Calculated properties

compound  space group  system  functional  remark  ω_max(Γ) [cm^-1]  observed
Al₃N₂P  I4̄m2  using the Ga₃N₂P cell parameters  r2SCAN  without LO-TO splitting  642  -
YHfRuAg  P4mm  -  HSE06  without LO-TO splitting  188  -
Mg₂Zn₃CdS₂Se₄  P1  ε_biax = -4.5% in the (100) plane, all other strains zero  HSE06  without LO-TO splitting  408  -
GaB₄P₅  R3m  -  r2SCAN  without LO-TO splitting  791  -
L11 PtCu  R3̄m  -  r2SCAN  without LO-TO splitting  238  -
CaAu₂O₄  I4₁/a  -  PBEsol  without LO-TO splitting  623  -
CaAg₂As₂  P3̄m1  -  PBEsol  without LO-TO splitting  200  -
SrAg₂S₂  I4₁/amd  +1% [110] uniaxial strain  r2SCAN  without LO-TO splitting  339  -
HfPd₂Sn  Fm3̄m  using the LiPd₂Sn cell parameters  PET-OMat-S (machine-learned potential)  without LO-TO splitting  181  -
Na2PbSnCl6  R3  -  PBEsol  without LO-TO splitting  226  -
CsRb₃Sr₂Ca₂As₄  Fmm2  at 1.5 gigapascals  PBEsol  without LO-TO splitting  216  -
LiCo₂GaSe₄  I4̄2m  -  HSE06  without LO-TO splitting  351  -
MgPb₂SnTe₄  C2/m  -  r2SCAN  without LO-TO splitting  171  -
BaYSe2F  P4/mmm  -2% biaxial strain in the (001) plane  r2SCAN  without LO-TO splitting  415  -
Mg2ZnCu2O5  Imm2  -  MACE-MPA-0 (machine-learned potential)  without LO-TO splitting  500  -
Pb₃CdTe₄  C2/m  -  PET-OMAD-S (machine-learned potential)  without LO-TO splitting  111  -
ZnGePAs  R3m  -  PBEsol  without LO-TO splitting  367  -
ZrS2  R-3m  +1% biaxial strain in the (0001) plane, other dimensions held  r²SCAN+D3(BJ)  without LO-TO splitting  345  unstrained ZrS2 (P-3m1): highest zone-centre phonon = 335 cm⁻¹ (Raman at room temperature)
Ga2Al3PSb4  R3m  +1.5% shear strain between [0001] and [11-20]  PBEsol  without LO-TO splitting  411  -
V₃GaO₈  Cm  -3.6% [010] uniaxial strain  SevenNet-l3i5 (machine-learned potential)  without LO-TO splitting  877  -
ordered In₀.₆Al₀.₄As  R3m  +4.5% strain along [0001], no Poisson relaxation  MACE-MPA-0 (machine-learned potential)  without LO-TO splitting  308  -
LaLuV2O8  I-4m2  +1% biaxial strain in the (001) plane  PBEsol  without LO-TO splitting  887  -
As₂O₂Te  I4/mmm  -  r2SCAN  without LO-TO splitting  381  -
VGa  Cmcm  -1.5% equibiaxial strain in (001)  r2SCAN  without LO-TO splitting  330  -
Rb₂GaScO₄  P2/m  -  r2SCAN  without LO-TO splitting  554  -
TaMoC2  R3m  -  PBEsol  without LO-TO splitting  725  -
Sn₄S₅  I4/m  -  r2SCAN  without LO-TO splitting  206  -
FeIr₂Cd₃  P4/mmm  -  MACE-MPA-0 (machine-learned potential)  not the ground state; without LO-TO splitting  190  -
ordered PbSe₀.₅Te₀.₅  R3̄m  ε_biax = +3% in the (0001) plane, all other strains zero  CHGNet 0.3.0 (machine-learned potential)  without LO-TO splitting  96  -
B₄PAsSb₂  I4̄2m  -  SevenNet-l3i5 (machine-learned potential)  without LO-TO splitting  702  -
SnPbSi  P-3m1  -  r2SCAN  without LO-TO splitting  318  -
K₂VMnF₆  Fm3̄m  -  HSE06  without LO-TO splitting  522  -